DFT results

compound & symmetry & system & method & energy of formation [eV per atom] & observed \\
\hline
Ga3GeSe3 & R3m & - & r2SCAN+rVV10 & -0.4 & - \\
HfSn$_{3}$ intermetallic & #136 & - & PBEsol & -0.1 & - \\
ordered Hf$_{0.5}$Ti$_{0.5}$O$_{2}$ & #15 & - & r2SCAN & -3.5 & HfTiO4 (orthorhombic alpha-PbO2 type, disordered, Pbcn): formation enthalpy -2034 kJ/mol (powder, 298 K, oxide-melt solution calorimetry with tabulated oxide enthalpies) \\
iron copper aluminum carbide (Fe$_{6}$CuAlC) & #216 & - & r2SCAN & 0.1 & - \\
GaSeI & #160 & - & r2SCAN+D4 & -0.6 & - \\
Co3Ge5Sb2O20 & Cmm2 & - & r2SCAN+U & -1.6 & - \\
platinum gallium germanide (Pt$_{4}$Ga$_{3}$Ge$_{4}$) & #160 & - & r2SCAN & -0.4 & - \\
radium strontium titanium oxide (RaSrTi$_{2}$O$_{6}$) & #221 & - & r2SCAN+rVV10 & -3.4 & - \\
sodium aluminum oxide (NaAlO$_{2}$) & #194 & - & r2SCAN & -2.8 & NaAlO2 (Pna21): formation enthalpy -1133 kJ/mol (298 K) \\
Ir$_{10}$Au$_{22}$Be$_{15}$ intermetallic & #6 & - & r2SCAN & -0.3 & - \\
Be2SbI & Pna21 & - & r2SCAN & 0.0 & - \\
Ta$_{2}$CoAu intermetallic & #129 & - & r2SCAN & -0.1 & - \\
cesium palladium telluride (CsPd$_{6}$Te$_{2}$) & #123 & - & r2SCAN & -0.4 & - \\
Al$_{9}$O(TeO$_{6}$)$_{4}$(OH) & #8 & - & r2SCAN & -2.4 & - \\
Ag$_{2}$Cu$_{2}$Te$_{3}$I$_{2}$ & #164 & - & r2SCAN+rVV10 & 0.0 & - \\
cesium nickel germanide (CsNi$_{10}$Ge$_{6}$) & #123 & - & r2SCAN & -0.1 & - \\
SnGe3(SeO3)8 & P-1 & - & r2SCAN+rVV10 & -1.2 & - \\
GdCd$_{7}$Zn$_{8}$GeTe$_{7}$Se$_{8}$ & #160 & - & r2SCAN+rVV10 & -0.6 & - \\
ordered In$_{0.75}$Al$_{0.25}$P & #215 & - & r2SCAN+rVV10 & -0.4 & - \\
ordered CuSe$_{0.5}$S$_{0.5}$ & #122 & - & PBEsol & -0.2 & - \\
LiBiO3 & Pccn & - & r2SCAN+rVV10 & -1.4 & - \\
YHf$_{2}$WRe$_{5}$ intermetallic & #63 & - & r2SCAN & -0.3 & - \\
Al$_{4}$Si$_{33}$C$_{36}$ & #156 & NM calculation & r2SCAN & -0.2 & - \\
Li$_{15}$MnO$_{7}$N & #6 & - & PBE0 & -1.6 & - \\